Calculated properties

Compound, Space group, System, Method, Volume [A^3/atom], observed
Bi4O4Cl3Br, Amm2, "(001) biaxial strain, ε = -3%", PBE+D3(BJ), 19.0, -
Pt4Ni2Ge2Si, Amm2, -1% biaxial strain in the (001) plane, PBEsol, 13.8, -
WMoRh3Al7, P312, -, MACE-MPA-0 (machine-learned potential), 14.7, -
orthorhombic InS, Pnnm, -1.5% biaxial strain in the (001) plane, PBEsol, 22.5, unstrained InS (Pnnm): volume 23.29 Å³/atom (diffraction)
CdSnSiGeO7, P1, +1.2% strain applied along the [010] axis, PBEsol, 12.6, -
half-Heusler ScPdSb, -, -, PBE, 21.6, -
SrSiSb, R3, -, PET-OMAD-S (machine-learned potential), 29.2, -
Sr3TiCr2O9 (strontium titanium chromium oxide), P-3m1, -, PBE+U, 12.4, -